Experimentally, unstrained Gd1 O3 Sc1 (Pnma) has a volume of 12.47 Å³/atom (diffraction). Gd1 O3 Sc1 [Pnma, no. 62] (+2% axial strain in the [100] direction) was studied in rigid-ion Morse (force field), where its mean atomic volume equals 13 Å³/atom.

Ga3AlAsSb3 [Cm] was studied in PET-OMAD-S+D3(BJ) (machine-learned potential), where its mean atomic volume equals 26 Å³/atom.

ordered Sn₀.₅Ge₀.₅O₂ [Pmmm, no. 47] was studied in r²SCAN+D3(BJ)-ATM, where its mean atomic volume equals 11 Å³/atom.

Ag2 Ni2 Zn1 [I4/mmm, no. 139] was studied in GGA-PBEsol, where its mean atomic volume equals 13 Å³/atom.

Cu1 Ir2 Zn5 [I4/mmm, no. 139] was studied in vdW-DF-cx, where its mean atomic volume equals 13 Å³/atom.

Within r²SCAN, Al5 Pt1 Ru4 [P4/mmm, no. 123] is found to have a mean atomic volume of 13 Å³/atom.

ordered Sn₀.₅Ge₀.₅ [P3m1, no. 156] was studied in GFN1-xTB (tight binding), where its mean atomic volume equals 28 Å³/atom.

Within PET-OMat-S (machine-learned potential), La2 Nb1 Ru6 Ta3 [I4mm, no. 107] is found to have a mean atomic volume of 18 Å³/atom.